DFT results

[RPBE] C14 CrBe₂, -1.6% biaxial strain parallel to (101̄0) (remark: doubtful): density of states within about 0.4 eV of the Fermi level = 0.372 states/eV per atom
[DFT-PBE] ordered Sc₀.₅In₀.₅N [R3̄m]: theoretical smallest direct gap = 2.583 eV
[DFT-PBE] TiSiO₄ [Pnc2], -3% biaxial strain parallel to (001): mean electron mass = 1.98 m_e
[DFT-r2SCAN] ordered In₀.₅Ga₀.₅P [P3m1], -2.4% biaxial strain parallel to (0001) (remark: without LO-TO splitting): top optical phonon = 369 cm-1; vs observed: unstrained In0.5Ga0.5P (alloy, F-43m): highest zone-centre phonon 372 cm⁻¹ (infrared transmission)
[DFT-PBE] VKRb₂F₆ [Fm3̄m]: density of states within about 0.2 eV of the Fermi level = 0.755 states/eV per atom, spin polarisation near the Fermi level = 100 %, largest spin moment on one atom = 1.815 μB
[DFT-PBEsol] CuBiTe2 [R-3m], at 6 GPa: volume = 23.7 Å³/atom
[r2SCAN+D3(BJ)] CuI [P3m1], +2% biaxial strain parallel to (0001): lattice constant a = 4.179 Å, lattice constant c = 21.29 Å, density = 5.892 g/cm³, mean distance to the nearest neighbour = 2.581 Å, shortest distance from I to its first shell of neighbours = 2.579 Å, longest distance from I to its first shell of neighbours = 2.679 Å; vs observed: unstrained CuI (cubic, F-43m): density 5.67 g/cm³ (298 K)
[PET-OMat-S (machine-learned potential)] Co₇Ir [Fmmm]: bulk modulus = 162 GPa
[PET-OMAD-S+D3(BJ) (machine-learned potential)] ordered MoS₁.₅Te₀.₅ [P3m1], +4.5% uniaxial strain parallel to [0001]: energy relative to the unstrained cell = 8.399 meV/atom, uniaxial stress, positive in tension = 2.989 GPa
[DFT-PBE] low quartz (SiO₂), +3% uniaxial strain parallel to [11̄00]: energy relative to the unstrained cell = 2.838 meV/atom, uniaxial stress, positive in tension = 2.361 GPa
[DFT-r2SCAN] Zr₂Si₂SO₇ [Cm]: energy of formation = -3.05 eV/atom
[DFT-PBEsol] CoFeBa₂O₆ [Fm3̄m]: energy of formation = -1.86 eV/atom